First-principles data

HSE06 run on Cu2ZnSiS4 (space group Pc) finished: computed Eg (direct) = 3.05 eV, volumetric mass density = 3.94 g cm⁻³, formation energy ΔEcp relative to the most competing phases = -27 meV/atom; vs lab value: Cu2ZnSiS4 (wurtz-stannite, Pmn21): smallest direct gap 3.32 eV (300 K), density 3.968 g/cm³ (300 K, X-ray)
r²SCAN run on Chevrel-phase Mo6SmS8(11-20) surface finished: γ_surf = 0.59 J/m^2
r²SCAN run on orthorhombic Ga4Ca3O9(201) surface (space group Cmm2) finished: γ_surf = 1.37 J/m^2
a hydrogen-like model (on r2SCAN+rVV10's band mass) run on orthorhombic CdHg2Te2S (space group Cmc21), Cl interstitial (remark: a hydrogen-like estimate) finished: donor level below the CBM (HSE06) = 0.00 eV, deepest defect level from the nearest band edge (HSE06) = 0.00 eV
r2SCAN+rVV10 run on monoclinic Sn2Zn2SbP3 (space group C2) finished: mean atomic volume = 24.3 Å^3/atom
r2SCAN+rVV10 run on orthorhombic SnPbS2 (space group Pmc21) finished: volumetric mass density = 6.42 g cm⁻³, formation energy ΔEcp relative to the most competing phases = -2 meV/atom, cohesive energy per atom = 3.78 eV/atom; vs lab value: SnPbS2 (teallite, Pnma): density 6.4 g/cm³
r²SCAN run on TiNb7 (space group I4/mmm), (001) surface finished: γ_surf = 2.23 J/m^2
the study of a defect (r2SCAN, against HSE06's band edges) run on Ga3AlO6 (space group P-1), interstitial Ag finished: mid-gap defect formation energy in the most favourable chemical-potential limit = 4.21 eV, interstitial E_f at EF = Eg/2 (elemental chemical potential) = 4.21 eV
r²SCAN run on HoFe4P2 (space group P42/mnm) finished: shear modulus μ = 64 GPa, modulus of elasticity in tension = 168 GPa
r²SCAN run on cubic scandium monotelluride (space group Fm-3m), spin-unpolarized finished: mean atomic volume = 25.5 Å^3/atom; vs lab value: ScTe (P63/mmc): volume 24.71 Å³/atom (293 K, diffraction)
r²SCAN run on cubic GaCo10B3 (space group Fm-3m) finished: highest magnetic moment on any atom = 1.74 μ_B, magnetic polarization J = 1.06 T, magnitude of the spin polarization at the Fermi level = 68 %, lowest energy among non-FM spin configurations, referenced to FM = 62 meV per magnetic atom
r2SCAN+rVV10 run on trigonal BaGeTeO6 (space group P312) finished: volumetric mass density = 5.51 g cm⁻³, formation energy ΔEcp relative to the most competing phases = -51 meV/atom, cohesive energy per atom = 4.90 eV/atom
the study of a defect (r2SCAN, against HSE06's band edges) run on orthorhombic TaZrN3 (space group Pnma), Sn replacing Zr finished: mid-gap defect formation energy in the most favourable chemical-potential limit = 3.18 eV, mid-gap defect formation energy minimised over sites and allowed chemical potentials = 3.18 eV
r²SCAN run on HfRh3Ge2 (space group P63/mmc) finished: contribution of {0001} to the surface area of the equilibrium crystal shape (ECS) = 8.3 %
r²SCAN run on tetragonal InMn4Ti5 (space group P4/mmm) finished: elongation of the equilibrium morphology = 1, Wulff shape flatness = 1.25
r2SCAN, against HSE06's band edges run on SnSi2O6 (space group C2/c), interstitial Al finished: depth ΔE of the deepest defect level from the closer of Ec and Ev = 2.15 eV
r²SCAN run on CeGa3 (space group P63/mmc) finished: mean atomic volume = 20.4 Å^3/atom
r²SCAN run on orthorhombic NiZr3N(130) surface (space group Cmcm) finished: r2SCAN-calculated fluorine adsorption energy ΔE_F = -2.831 eV
r2SCAN+U, Reuss's bound at 300 K run on trigonal CoLa8BaSi6O26 (space group P3) finished: r2SCAN+U Reuss bulk modulus BR at 300 K = 116.7 GPa
r²SCAN run on cubic Ir3La3O11 (space group Pn-3) finished: formation energy = -2.21 eV/atom
r2SCAN+rVV10 run on orthorhombic NbSeOF7(210) surface (space group Pnma) finished: γ_surf = 0.16 J/m^2
r²SCAN run on orthorhombic Al2Mg10Ba(131) surface (space group Fmmm) finished: γ_surf = 0.81 J/m^2
r²SCAN run on monoclinic Pd3GdAs2(001) surface (space group C2/m) finished: r2SCAN-calculated hydrogen adsorption energy ΔE_H = -0.15 eV
r²SCAN run on cubic Ir6La4O19 (space group I23), spin-unpolarized finished: mean atomic volume = 12.9 Å^3/atom